Computed values

Formula & Symmetry & System & expt. & Functional & Remark & Result \\
\hline
In2TeSe & Cm & -0.8% uniaxial strain along [100] & - & PBE+D3(BJ) & doubtful: the gap is so narrow that the bands may be inverted & hole effective mass (harmonic mean over directions) 0.095 m0 \\
MgGeO2 & C2/m & at 20 GPa & - & rev-vdW-DF2 & - & cell volume per atom 10 Å³/atom \\
α-NiS & - & - & volume 13.60 Å³/atom (diffraction) & PET-OMat-S (machine-learned potential) & - & cell volume per atom 13 Å³/atom \\
Si6C4SnGe & P1 & -0.5% biaxial strain in the (001) plane & - & PET-OMat-S (machine-learned potential) & - & E_strained − E_unstrained 0.623 meV/atom; ⟨σ∥⟩ (tension positive) -1.391 GPa \\
corundum-type Ti2O3 & R-3c & +1% uniaxial strain along [0001] & - & DFT-PBEsol & - & E_strained − E_unstrained 0.730 meV/atom; axial stress under uniaxial loading (tensile positive) 2.216 GPa \\
MoWO5 & I4mm & - & - & PET-OMAD-S (machine-learned potential) & - & cell volume per atom 17 Å³/atom \\
hollandite-type MnO2 & - & no spin & MnO2 (α, I4/m): band gap 1.3 eV & revPBE & - & theoretical energy band gap 0.0 eV \\
strontium ruthenium iridium oxide (Sr4RuIrO8) & C2/m & -3% biaxial strain in the (010) plane & - & DFT-PBEsol & doubtful & maximum site-projected spin moment 0.000 μB; E_strained − E_unstrained 20.43 meV/atom \\
Cs2PbGeI6 & Fm-3m & +2% biaxial strain in the (001) plane & - & DFT-PBEsol & - & density 4.756 g cm⁻³; mean nearest-neighbour distance 3.233 angstrom; shortest bond length from I to its first coordination sphere 2.904 angstrom; distance from I to its farthest first-shell neighbor 3.185 angstrom; out-of-plane strain ε⊥ for the (001) orientation -0.481 % \\
zirconium tantalum carbide (ZrTaC2) & P4/mmm & - & - & DFT (r2SCAN) & - & density of states within about 0.2 eV of the Fermi energy 0.269 states/eV per atom; average Fermi velocity 8.005 10⁵ m/s \\
lutetium gallium aluminum oxide (Lu2GaAlO6) & Cm & - & - & DFT-PBEsol & - & average first-shell bond length around the Lu site 2.191 angstrom \\
potassium gallium bromide (KGaBr3) & R3c & - & - & PET-OMat-S (machine-learned potential) & - & cell volume per atom 32 Å³/atom \\
24R-SiC & - & -0.5% biaxial strain in the (0001) plane & unstrained SiC (α, hexagonal, P63mc): hole mass 1 m_e & DFT-PBEsol & - & hole effective mass (harmonic mean over directions) 0.711 m0; E_strained − E_unstrained 0.998 meV/atom; ⟨σ∥⟩ (tension positive) -3.039 GPa \\
YZrNO2 & Pmma & - & - & DFT-PBE & - & hole effective mass (harmonic mean over directions) 0.496 m0 \\
sodium iron oxide (NaFeO2) & C2/m & -1% biaxial strain in the (100) plane & unstrained NaFeO2 (Pna21): volume 13.60 Å³/atom (diffraction) & SevenNet-0+D3(BJ) (machine-learned potential) & - & cell volume per atom 11 Å³/atom \\
GaAlAsSb & P3m1 & +2.4% uniaxial strain along [1-100] & - & PBE+D3 & - & E_strained − E_unstrained 3.895 meV/atom; axial stress under uniaxial loading (tensile positive) 2.015 GPa \\